Formula	Symmetry	System	Functional	Remark	Calculated energy gap [eV]	measured
Nb2Se3	P21/m	+2.4% biaxial strain in the (100) plane	TM	-	0.00	unstrained Nb2Se3 (P21/m): band gap 0 eV (a metal, no gap)
HfN	P-62m, no. 189	under biaxial strain of +1.5% in the (0001) plane	DFT-LDA	-	0.00	unstrained HfN (Fm-3m): band gap 0 eV (a metal, no gap)
Ag4AlSnSb2	P-4m2, no. 115	keeping the Ag4InSnSb2 lattice	HSEsol	-	0.00	-
Pb5Bi2O2	P4/mmm, no. 123	keeping the Ba5Bi2O2 lattice	MS-B86bl	-	0.00	-
Sc3Sn2N4	R-3m, no. 166	-	N12	-	0.00	-
Fe7Ni2	P-3m1	+2.4% biaxial strain in the (0001) plane	PBEsol+DMFT	-	0.00	-
Hf3Co2NiSi3	P3m1	-	r2SCAN+rVV10	-	0.00	-
HfNb2Cu	P4/mmm	on the lattice of HfZr2Cu	hybrid DFT (HSE06)	-	0.00	-
HfTa	Pm-3m, no. 221	-2.25% (001) biaxial strain, out-of-plane dimension fixed	r2SCAN-L	-	0.00	-
Pd2VMo2Se10	P-3m1, no. 164	-	r2SCAN+rVV10	-	0.00	-
C10H4N4S4	P21/c	at 6 GPa	HSE06+D3	-	2.03	C10H4N4S4 (P21/c) at ambient pressure: optical gap 2.61 eV (powder, diffuse reflectance)
TiRuNi3Al3	Amm2, no. 38	-1.6% axial strain in the [100] direction	hybrid DFT (HSE06)	-	0.00	-
Sc6GeTe3Se2	C2/m	on the lattice of Y6GeTe3Se2	HISS	-	0.00	-
NaSnF2Br	P21/m, no. 11	keeping the NaSnF2Cl lattice	hybrid DFT (HSE06)	-	4.02	-
HfSTe	P21/m, no. 11	-	rev-vdW-DF2	-	0.00	-
InAlPAs	P3m1	-	AM05	-	0.86	-
C20H8N2S4	P21, no. 4	at 6 GPa	HSE06+D3(BJ)	-	2.04	-
Cr3AgSe8	C2/m, no. 12	moments aligned ferromagnetically	hybrid DFT (HSE06)	-	0.00	-
Mn3Ir	P63/mmc, no. 194	at 2 GPa	PBEsol+DMFT	-	0.00	Mn3Ir (L12 (AuCu3 type), Pm-3m) at ambient pressure: band gap 0 eV (metallic, no gap)
BaPd2S4	P21/m	-1.6% biaxial strain in the (001) plane	PBE0-1/3	-	3.01	-
Br	C2/m, no. 12	-	HISS	-	2.00	-
TaCo2Ni	I-4m2, no. 119	[100], [001] shear strain component = +3%	SOGGA	-	0.00	-
BaInVF6	P3m1, no. 156	parallel (FM) spin order	DFT-LDA	-	0.00	-
rocksalt MgS	-	-	GW (G₀W₀@PBE)	-	4.26	-
Pd2Au5AgHg	P1, no. 1	-	DFT (r2SCAN)	-	0.00	-
Sn3Ge12Pb	P3m1, no. 156	-1% axial strain in the [11-20] direction	DFT (r2SCAN)	-	0.00	-
Cs3SbBr6	Fm-3m	-	hybrid DFT (HSE06)	-	3.60	-
Ti2InSi	P4/mmm, no. 123	keeping the Ti2InGa lattice	hybrid DFT (HSE06)	-	0.00	-
VCl3	-	nanosheet	HSEsol	-	2.42	-
Mg2Sc6O	Fm-3m, no. 225	at 6 GPa	MS-B86bl	-	0.00	-
YScTaNbO8	P2, no. 3	-	hybrid DFT (HSE06)	-	5.24	-
Au5Al	P4/mmm, no. 123	under biaxial strain of +0.8% in the (001) plane	hybrid DFT (HSE06)	doubtful: it relaxed to a cell whose proportions differ from the given one's by over 8%	0.00	-